DFT results

Crystal & Symmetry & Case & Theory & Remark & Result & experiment \\
\hline
rock-salt CaS & Fm-3m & external pressure of 1 GPa & PET-OMAD-S (machine-learned potential) & without LO-TO splitting & maximum zone-center phonon frequency (no LO-TO splitting) 237 1/cm & CaS (Fm-3m) at ambient pressure: highest zone-centre phonon = 229 cm⁻¹ (single crystal, infrared reflection) \\
InGa2P3 & I-4m2 & on the lattice of InAl2P3 & r2SCAN & - & computed E_g^dir 1.647 eV & - \\
HgCdS₂ & P-4m2 & - & LDA & - & ΔE_mix vs. F-43m HgS and F-43m CdS 3.573 meV/atom & - \\
LaRbO₂ & R-3m & external pressure of 2.5 GPa & HSE06@PBE & - & computed band gap E_g 4.85 eV & - \\
NbTiHf₂N₄ & I-4m2 & - & RPBE & - & mean density of states in a window of roughly ±0.2 eV centred on E_F 0.446 states/eV per atom & - \\
Al₂InN₃ & I-4m2 & ε_biax = -3% in the (001) plane & HSE06@PBE & - & computed band gap E_g 2.95 eV & - \\
AuCsBr₃ & I4/mmm & cell parameters taken from CsAuI₃ & PBEsol & - & hole eff. mass (directional harmonic avg.) 0.430 mₑ & - \\
zinc-blende AlP & F-43m & - & LDA & - & ν (Hill average) 0.276; longitudinal wave speed c_L in a polycrystal 7.991 km/s; polycrystalline shear wave velocity 4.447 km/s; Debye temperature from elastic constants 542.8 K & Debye temperature = 687 K (300 K) \\